We ran hybrid DFT (HSE06) on intermetallic NiIn₄ in Im-3m and found that its volume is 22.9 Å³/atom.

We ran MACE-MPA-0 (machine-learned potential) on intermetallic Ni₆RhCo in P4/mmm and found that its volume is 11.4 Å³/atom.

When rubidium silver ruthenium fluoride (Rb₂AgRuF₆) in Fm-3m is calculated with MACE-MPA-0 (machine-learned potential), the volume is 17.5 Å³/atom.

When Ge4SiC3 in R3m is calculated with DFT (r2SCAN), the volume is 15.1 Å³/atom.

When hexagonal close-packed argon is calculated with DFT (LDA), the volume is 30.0 Å³/atom.

We ran OFR2 on NbCr3CN3 in P3m1 and found that its volume is 8.8 Å³/atom.

We ran DFT-PBEsol on Pd5SnPb in P4/mmm and found that its volume is 17.5 Å³/atom.

When unstrained Cu2HgGeS4 (I-42m) is measured, the volume is 19.84 Å³/atom (diffraction). We ran MACE-MPA-0 (machine-learned potential) on wurtzstannite Cu₂HgGeS₄ (under biaxial strain of +0.75% in the (010) plane) and found that its volume is 20.7 Å³/atom.

We ran HISS on ordered La₃MnIn₀.₅Ga₀.₅S₇ in P3 (ferromagnetic configuration) and found that its volume is 23.5 Å³/atom.

When intermetallic Hf₂Pt₂GaBi in Pmn2₁ is calculated with DFT-PBEsol, the volume is 20.7 Å³/atom.

Measurements on unstrained ZrNi2Si2 (I4/mmm) find a volume of 13.61 Å³/atom (diffraction). When zirconium nickel silicide (ZrNi₂Si₂) in I4/mmm (under biaxial strain of +2% in the (100) plane) is calculated with HSE12, the volume is 13.7 Å³/atom.

We ran DFT (r2SCAN) on lanthanum ruthenium manganese silicide (LaRuMnSi₂) in I-4m2 and found that its volume is 17.7 Å³/atom.

We ran hybrid DFT (HSE06) on magnesium gallium oxide (Mg₃Ga₂O₆) in R3m and found that its volume is 11.0 Å³/atom.

We ran MACE-MPA-0 (machine-learned potential) on IrAlO4 in Cmmm and found that its volume is 10.2 Å³/atom.

We ran MACE-MPA-0 (machine-learned potential) on intermetallic FeNi₂ in P-3m1 and found that its volume is 11.3 Å³/atom.

We ran MACE-MPA-0 (machine-learned potential) on Cd1 O7 Si2 Ti1 in C2 and found that its volume is 11.8 Å³/atom.

When BiSbSTe2 in Imm2 is calculated with SevenNet-l3i5 (machine-learned potential), the volume is 30.1 Å³/atom.

When C4H20B4Cl2P2O6 in P-1 is calculated with r2SCAN+D3(BJ), the volume is 9.9 Å³/atom.

When copper tungsten sulfide (CuWS₄) in P2/c (at 4 gigapascals) is calculated with DFT (r2SCAN), the volume is 17.4 Å³/atom.

We ran DFT-PBEsol on B19 MoRh in Pmma and found that its volume is 14.3 Å³/atom.

When intermetallic VRh₈ in I4/mmm (at 3 gigapascals) is calculated with PET-OMAD-S (machine-learned potential), the volume is 13.2 Å³/atom.

As measured, NaCuSe (P4/nmm) has a volume of 19.11 Å³/atom (diffraction). We ran DFT (r2SCAN) on sodium copper selenide (NaCuSe) in P6₃/mmc and found that its volume is 19.8 Å³/atom.

We ran PET-OMat-S (machine-learned potential) on Zr6ZnSb2 in P-62m (at 1 GPa) and found that its volume is 21.9 Å³/atom.

When indium gallium aluminum antimonide (InGaAl₅Sb₇) in R3m is calculated with DFT-PBEsol, the volume is 29.8 Å³/atom.